DFT-PBEsol gives NbSi2C3 [P63mc] an elastic constant C33 of 453.3 GPa, an elastic constant C44 of 43.60 GPa, a Poisson's ratio (Hill average) of 0.309, a longitudinal speed of sound in a polycrystal of 8.610 km/s, a transverse speed of sound in a polycrystal of 4.526 km/s and an elastic Debye temperature of 667.1 K.

DFT-PBEsol predicts that K₃RbCs₂At₆ [Cm, no. 8] has a mean electron effective mass of 0.27 m_e.

SOGGA11 gives Hf3PtZn2 [P-3m1] a density of states within about 0.2 eV of the Fermi level of 0.915 states/eV per atom.

rigid-ion Morse (force field) gives ZrO₂ [Pca2₁, no. 29] (-1% biaxial strain in the (010) plane) a volume of 11.3 Å³/atom. In experiments on unstrained ZrO2 (Pca21), the volume is 11.28 Å³/atom (diffraction).

WC predicts that CsCl-type CuPd has a density of states within about 0.4 eV of the Fermi level of 1.187 states/eV per atom.

DFT-r2SCAN gives Ag₃Zn₄ [I4/mmm, no. 139] a lowest optical phonon at the zone centre (negative if imaginary) of 50.98 cm⁻¹.

DFT-PBEsol gives PtRh₂V [Ama2, no. 40] a phonon-limited resistivity at 300 K of 27.6 μΩ cm.

DFT-r2SCAN gives BaSrZn3O5 [Amm2] a lowest optical phonon at the zone centre (negative if imaginary) of -171.2 cm⁻¹.